DFT results

formula  space group  case  functional  remark  result  expt.
Mo1 N1  P6₃/mmc  -  MS2  -  cell volume per atom 10.0 Å³ per atom  Mo1 N1 (P63mc): volume 10.01 Å³/atom (diffraction)
F6 N1 O2 V1  Cmmm  at 3 GPa  optPBE-vdW  without LO-TO splitting  highest Γ-point phonon frequency 2424 cm-1  -
Ge2 Si3 Sn1  P3m1  -0.8% uniaxial strain along [0001]  HSE06 hybrid DFT  -  lattice parameter along the a axis 4.026 Å; unit cell dimension c 9.840 Å; crystallographic density Dx 4.186 g/cc; average nearest-neighbor distance 2.420 Å; d_min(Si–first shell) 2.372 Å; longest Si–neighbour distance in the first coordination sphere 2.581 Å  -
I6 In1 Na2 Y1  R3  -  r²SCAN+D3(BJ)  -  cell volume per atom 40.1 Å³ per atom  -
Cu2 Pt1 Ti1  P4/mmm  -  HSE06 hybrid DFT  -  calculated energy gap 0.00 eV  -
ordered Ca₂ZnSb₀.₅As₀.₅Bi  Cm  -  r2SCAN meta-GGA  -  lowest q = 0 optical phonon frequency ν_opt (minus sign if imaginary) 49.86 cm-1  -
ordered Mo₀.₂₅W₀.₇₅O₃  Cm  -  r2SCAN meta-GGA  -  cell volume per atom 14.0 Å³ per atom  -
Cl1 P1 Se1  R3m  -  rev-vdW-DF2  -  average electron effective mass 0.29 mₑ  -
Ge1 O4 Ti1  Cmmm  -0.75% uniaxial strain along [001]  rigid-ion Morse (force field)  -  cell volume per atom 9.9 Å³ per atom  -
Al3 In3 P5 Sb1  P3m1  -  DFT (PBEsol)  -  DOS within ~0.4 eV of EF 0.098 states/eV per atom; isotropic shear modulus μ (Hill approximation) 30.26 GPa; polycrystalline Young's modulus (Hill) 78.90 GPa; elastic constant C11 109.0 GPa; elastic constant C12 45.81 GPa; elastic constant C13 40.55 GPa  -
Nb1 Ni4 V1  Cmmm  -  r2SCAN meta-GGA  -  calculated energy gap 0.00 eV  -
TiRuRh2  P4/mmm  on the lattice of TiRuNi2  LDA (VWN)  -  DOS within ~0.2 eV of EF 0.993 states/eV per atom; ⟨vF⟩ 4.252 10⁵ m/s  -
CuAlS2  P-4m2  at 3 GPa  r2SCAN meta-GGA  -  volume change -3.046 %  -
AgCuAl2  I4/mmm  -  r2SCAN meta-GGA  -  cell volume per atom 14.8 Å³ per atom  -
N2 Ti3 Zn1  P6₃/mmc  -  SG4  -  cell volume per atom 11.7 Å³ per atom  -
Cd1 La1  R3̄m  -  DFT (PBEsol)  -  bulk modulus 50 GPa  -
ordered Al₀.₅In₀.₅SiS₃  Cm  -  r²SCAN+D3(BJ)  -  d_min(In–first shell) 2.649 Å; longest In–neighbour distance in the first coordination sphere 2.900 Å  -
MgBe5S2Te4  P3m1  -  r2SCAN meta-GGA  -  average electron effective mass 0.40 mₑ  -
A15 V₃Ir  -  +2.25% shear strain between [001] and [110]  DFT-LDA  -  DOS within ~0.2 eV of EF 0.675 states/eV per atom; strain energy per atom 2.266 meV atom⁻¹; τ 2.496 GPa  -
Na2SrPbCl6  R3  +2.25% shear strain between [11-20] and [1-100]  DD-RSH-CAM+SOC  -  calculated smallest direct gap 6.352 eV  -
Au1 Ru1  Fddd  -  PET-OMat-S (machine-learned potential)  -  cell volume per atom 15.6 Å³ per atom  -
ordered Cs₂Se₀.₅S₂.₅  Cm  on the lattice of Fr4SeS5  DFT (PBEsol)  doubtful  average ε∞ 4.171; n∞ (orientational average) 2.042  -
In1 Rb2 Sr1  P4/mmm  on the lattice of Ba2SrIn  PBEsol+D3(BJ)+SOC  doubtful  DOS within ~0.2 eV of EF 1.157 states/eV per atom; ⟨vF⟩ 2.467 10⁵ m/s  -
CdSnAs2  P-4m2  -  PET-OMat-S (machine-learned potential)  -  cell volume per atom 29.6 Å³ per atom  -
SrSnO2  Pmmn  -  BEEF-vdW  -  cell volume per atom 22.5 Å³ per atom  -
Hf4RhIn  P4/mmm  +1.2% biaxial strain in the (001) plane  DFT (PBEsol)  without LO-TO splitting  highest Γ-point phonon frequency 170 cm-1  -
Al6PAs5  P-4m2  at 4 GPa  r2SCAN meta-GGA  -  volume change -4.506 %  -
ordered ZnS₀.₈Se₀.₂  R3m  -  DFT-LDA  -  average electron effective mass 0.15 mₑ  -
Co1 Pt3  Pm3̄m  -  DFT (PBEsol)  -  cell volume per atom 14.1 Å³ per atom  volume 14.06 Å³/atom (diffraction)
Al5 Co1 Ta1  P4/mmm  -  DFT (PBEsol)  -  DOS within ~0.2 eV of EF 0.486 states/eV per atom; isotropic shear modulus μ (Hill approximation) 76.75 GPa; polycrystalline Young's modulus (Hill) 193.4 GPa; elastic constant C11 239.9 GPa; elastic constant C12 64.46 GPa; elastic constant C13 86.51 GPa  -
MgNbCuNi  F-43m  -  SevenNet-l3i5 (machine-learned potential)  -  lowest q = 0 optical phonon frequency ν_opt (minus sign if imaginary) 81.61 cm-1  -
Cd2 Mg3 S6 Zn1  P3m1  -  PET-OMat-S+D3(BJ) (machine-learned potential)  -  cell volume per atom 22.7 Å³ per atom  -